First-principles data

When tetragonal SnGa₄As₂Se in I4̄2m is calculated with TM, the atomic volume is 25 Å³/atom. We ran PBEsol on monoclinic intermetallic Co₂NiAl₃ in C2/m (ε_biax = -3% in the (001) plane) and found that its lowest zone-center optical phonon frequency (negative if imaginary) is 182.3 1/cm. We ran rev-vdW-DF2 on tetragonal VTa₂C₂Si in I4mm (remark: doubtful: it includes the strain energy of another functional's geometry) and found that its formation energy per atom is -0.3 eV atom⁻¹. We ran SOGGA on hexagonal intermetallic Pd₃Cu in P6₃/mmc (remark: without LO-TO splitting) and found that its highest optical phonon frequency at Γ is 253 1/cm. When LaAu2In2 in I4/mmm is calculated with optB86b-vdW (remark: doubtful: it includes the strain energy of another functional's geometry), the formation energy per atom is -0.6 eV atom⁻¹. We ran r2SCAN+SOC on tetragonal intermetallic Ta₈Hg in I4/mmm and found that its average DOS within approximately ±0.2 eV of the Fermi level is 0.754 states/eV per atom. When hexagonal lutetium niobium nitride LuNbN₂ in P6₃/mmc is calculated with r2SCAN, the lowest zone-center optical phonon frequency (negative if imaginary) is 86.47 1/cm. When Mg2Sc2Ir4B in I4/mmm is calculated with HSE06, the formation energy per atom is -0.8 eV atom⁻¹. We ran PBEsol on rhombohedral intermetallic BaCaCuAl in R3m (remark: without LO-TO splitting) and found that its highest optical phonon frequency at Γ is 265 1/cm. We ran HSE12 on orthorhombic lead copper sulfide Pb₂CuS₃ in Immm and found that its calculated band gap is 0.0 eV. When delafossite LaCuO2 in R-3m (-2.4% biaxial strain in the (0001) plane) is calculated with PBEsol+U, the ΔE vs. the undeformed cell is 12.01 meV atom⁻¹ and the direction-averaged in-plane stress σip (positive for tension) is -4.497 GPa. When tetragonal Cu₂ScLuO₂S₂ in P4mm is calculated with PBEsol+U+D3(BJ)-ATM (remark: without LO-TO splitting), the highest optical phonon frequency at Γ is 590 1/cm. We ran PBEsol on trigonal scandium indium nitride ScIn₂N₃ in P3̄m1 and found that its CBM effective mass is 0.16 m_e. We ran SevenNet-l3i5+D3(BJ) (machine-learned potential) on trigonal cadmium gallium tin oxide CdGa₂SnO₆ in P3̄m1 and found that its GH is 41.18 GPa, its modulus of elasticity (Hill average) is 108.1 GPa, its elastic constant C11 is 233.7 GPa, its elastic constant C12 is 113.4 GPa, its elastic constant C13 is 81.14 GPa and its elastic constant C33 is 72.05 GPa. We ran HSE06 on CrB-type niobium monoboride in Cmcm and found that its average DOS within approximately ±0.2 eV of the Fermi level is 0.199 states/eV per atom and its ⟨vF⟩ is 6.570 10⁵ m/s. When tetragonal ordered SrBr₁.₅Cl₀.₅ in P4̄m2 is calculated with r2SCAN, the polycrystalline longitudinal sound velocity is 3.492 km/s, the polycrystalline transverse sound velocity is 1.672 km/s and the θD from elastic constants is 175.3 K. We ran Tersoff (force field) on zinc-blende Si₀.₅Ge₀.₅ in F4̄3m (shear strain of +2.4% between the [001] and [110] directions) (remark: without LO-TO splitting) and found that its highest optical phonon frequency at Γ is 452 1/cm. Experimentally, Si0.5Ge0.5 (diamond-type random alloy, Fd-3m) has a highest zone-centre phonon of 490 cm⁻¹ (film, 300 K, Raman scattering). We ran HSEsol on cubic intermetallic MnCo₂Pb in Fm3̄m and found that its calculated band gap is 0.0 eV. When Hg6S3Se2Te in P-4m2 is calculated with r2SCAN (remark: without LO-TO splitting), the highest optical phonon frequency at Γ is 238 1/cm. When MgNb2S6 in C2/m is calculated with HSE06, the calculated direct band gap is 2.137 eV. We ran PBEsol on monoclinic intermetallic Ir₂PtCuAl₂ in C2 and found that its bulk modulus K is 236 GPa. We ran PBEsol on trigonal indium aluminum nitride InAl₂N₃ in P3m1 (uniaxially strained by -1% along [0001]) and found that its ΔE vs. the undeformed cell is 1.338 meV atom⁻¹ and its uniaxial stress (tension positive) is -3.427 GPa. We ran HSE06+D3 on trigonal InSiTe₃ in P3̄1m (ε_biax = +1.6% in the (0001) plane) (remark: without LO-TO splitting) and found that its highest optical phonon frequency at Γ is 499 1/cm. When tetragonal silver mercury indium sulfide AgHg₂InS₄ in I4̄2m is calculated with BEEF-vdW, the calculated band gap is 0.0 eV. When monoclinic ordered Cs₀.₅Rb₀.₅BiS₂ in C2 (shear strain of +3.6% between the [100] and [010] directions) is calculated with HSE06, the lowest zone-center optical phonon frequency (negative if imaginary) is 35.19 1/cm. We ran r2SCAN+rVV10 on tetragonal ordered BaAl₁.₅Ga₀.₅Te₄ in P4̄2m (remark: doubtful: it includes the strain energy of another functional's geometry) and found that its formation energy per atom is -1.0 eV atom⁻¹. We ran SCAN on cubic silicon diselenide in Pa3̄ and found that its average DOS within approximately ±0.4 eV of the Fermi level is 0.325 states/eV per atom. We ran PET-OMat-S (machine-learned potential) on cubic intermetallic SrPd₄In in F4̄3m and found that its lowest zone-center optical phonon frequency (negative if imaginary) is 47.55 1/cm. When monoclinic potassium bisulfide in P2₁/m is calculated with PET-MAD-S 1.6+D3(BJ) (machine-learned potential), the lowest zone-center optical phonon frequency (negative if imaginary) is 57.46 1/cm. We ran M11 on LiO in P-62m (at 6 GPa) and found that its calculated band gap is 10.0 eV. As measured, LiO (P63/mmc) at ambient pressure has an optical gap of 3.0 eV (powder, 295 K, UV/Vis diffuse reflectance). When tetragonal zirconium vanadium nickel germanide ZrVNi₂Ge₄ in P4mm (lattice fixed to that of ZrTiNi₂Ge₄) is calculated with r2SCAN+rVV10, the average DOS within approximately ±0.2 eV of the Fermi level is 0.503 states/eV per atom, the spin polarisation in the vicinity of the Fermi level is -26.05 % and the maximum local spin moment is 1.120 Bohr magnetons. We ran PBEsol on orthorhombic sodium thallium chloride Na₂TlCl₃ in Immm and found that its directional harmonic mean hole mass ⟨1/mh*⟩⁻¹ is 0.727 m_e, its GH is 10.48 GPa, its modulus of elasticity (Hill average) is 27.40 GPa, its Poisson's ratio from the Hill-averaged bulk and shear moduli is 0.307 and its polycrystalline longitudinal sound velocity is 3.132 km/s.